1. CaMgZnAs<sub>2</sub> (space group P3m1, no. 156): HSE06 hybrid DFT calculated band gap 1.6 eV
2. Mg<sub>2</sub>ZnS<sub>3</sub> (space group Cc, no. 9): HSE06 hybrid DFT calculated least direct gap 4.10 eV
3. LaErO3 (space group Pnma): HSE06 hybrid DFT (remark: 4f levels left out) calculated band gap 6.4 eV
4. Na2HgF6 (space group Pnnm): r2SCAN meta-GGA formation energy -1.9 eV/atom
5. Cu<sub>2</sub>GaBS<sub>4</sub> (space group I-4, no. 82): PBEsol, with HSE06's band energies acoustic phonons' share of the electrons' resistance, to the nearest 5% 10 %, momentum relaxation time of electrons 54 fs, electron mobility from full matrix elements, along the best axis 220 cm²/(V s), size of the Seebeck coefficient with 10¹⁸ electrons per cm³, by that model 410 μV/K, electrons' density-of-states mass on HSE06's bands 0.76 mₑ, electron mobility in the basal plane, where the crystal is tetragonal, trigonal or hexagonal 220 cm²/(V s)
6. NaCd2BO4 (space group I-42m): a photodiode's simulation (drift-diffusion, with HSE06's gap and AMSET on r2SCAN's bands) photodiode bandwidth 2.91 GHz, bandwidth-efficiency product 2.91 GHz, saturation current density 213.2 A/cm², quantum efficiency at 355 nm 100 %
7. Cu<sub>2</sub>CdSiSe<sub>4</sub> (space group I-42m, no. 121), temperature: 300: r2SCAN meta-GGA lattice thermal conductivity along c at 300 K by the Boltzmann equation in r2SCAN 3.07 W/(m K)
8. Ag<sub>2</sub>CdSiSe<sub>3</sub>S (space group P1, no. 1): r2SCAN meta-GGA bulk modulus 40 GPa
9. SrGaAsO (space group P6<sub>3</sub>mc, no. 186), (10-10) facet: r2SCAN meta-GGA ionization potential 4.2 eV
10. Co2Ge3O8 (space group Pmn21), (001) surface: r2SCAN meta-GGA (remark: may be polar) surface energy 0.8 J/m2
11. ilmenite-type CuVO<sub>3</sub> (space group R-3, no. 148): the Bethe-Salpeter equation for an X-ray absorption spectrum (on r2SCAN's bands) cross-section at the first peak of the O K edge by the Bethe-Salpeter equation 2.15 Mb
12. PrAuCd (space group P-62m, no. 189), (10-11) facet: r2SCAN meta-GGA surface energy 1.0 J/m2
13. MgHg<sub>2</sub>Te<sub>3</sub> (space group Imm2, no. 44), (132) facet: r2SCAN+rVV10 surface energy 0.3 J/m2
14. FeCo<sub>8</sub> (space group I4/mmm, no. 139), (211) facet: r2SCAN meta-GGA surface energy 2.7 J/m2
15. Ho3Fe4Ge4 (space group Immm): r2SCAN meta-GGA formation energy -0.5 eV/atom
16. 1T-GeI<sub>2</sub>: HSE06+D3 calculated least direct gap 2.49 eV, density 5.35 g/cm³, energy above competing phases -66 meV/atom [measured: band gap 2.59 eV (optical measurement)]